DFT results

Q: What does optB88-vdW give for ordered Ge0.5Si0.5O2 (space group #5) (under uniaxial strain of +2.4% in the [100] direction)?
A: The computed energy band gap is 3.85 eV.

Task: estimate the LDA result for Mn2Sb2Te5 (space group #164) (under uniaxial strain of +1.5% in the [11-20] direction).
Answer: computed energy band gap 0.00 eV

Task: estimate the LDA result for boron phosphide (space group #194) (under uniaxial strain of -1% in the [1-100] direction).
Answer: computed energy band gap 0.00 eV
In the lab, unstrained BP (F-43m) shows a band gap of 2.0 eV (300 K).

Q: What does LAK give for Ba2GaTaO6 (space group Fm-3m)?
A: The computed energy band gap is 4.69 eV.

Task: estimate the SCAN result for hafnia (space group #137) (under +3% shear between [100] and [001]).
Answer: computed energy band gap 5.31 eV
Experiment gives HfO2 (phase not stated) a band gap of 5.6 eV (approximate, gate dielectric).

Task: estimate the PBE result for Ti6GaPb (space group P-6m2) (+1% uniaxial strain along [11-20]).
Answer: computed energy band gap 0.00 eV

Q: What does PBE0@PBE give for ordered LiIn0.75Ga0.25Se2 (space group #160)?
A: The computed energy band gap is 1.61 eV.

Task: estimate the PBEsol result for RuCo2Ni2Si10 (space group #160) ((0001) biaxial strain, ε = +2.4%).
Answer: computed energy band gap 0.00 eV

Task: estimate the HSE06 result for an ultrathin sheet of PtPdSe2S2 (under an in-plane biaxial strain of -0.8%).
Answer: computed energy band gap 2.12 eV

Q: What does HSE06@PBE give for B2NP (space group #160)?
A: The computed energy band gap is 1.16 eV.

Task: estimate the HSE06@PBE result for CuAu-ordered GaP0.5As0.5 (space group #115) ((001) plane strained biaxially by -3%, remaining dimensions unchanged).
Answer: computed energy band gap 1.58 eV
In experiments on unstrained GaP0.5As0.5 (alloy, F-43m), the band gap is 2.0 eV (300 K).

Q: What does PBEsol give for GeSc2Se2Te2 (space group #119) (at 2 GPa)?
A: The computed energy band gap is 0.00 eV.

Q: What does r2SCAN give for Ba4GaTaO8 (space group #12) (under uniaxial strain of +3.6% in the [100] direction)?
A: The computed energy band gap is 3.56 eV.

Q: What does HSE06 give for SnSiO4 (space group Cmmm)?
A: The computed energy band gap is 4.30 eV.

Q: What does GW (G₀W₀@PBEsol) give for ZrRuN2 (space group #166) (under uniaxial strain of +1.5% in the [11-20] direction)?
A: The computed energy band gap is 0.89 eV.

Q: What does r2SCAN give for CsGaO2 (space group #227) (at 10 GPa)?
A: The computed energy band gap is 4.61 eV.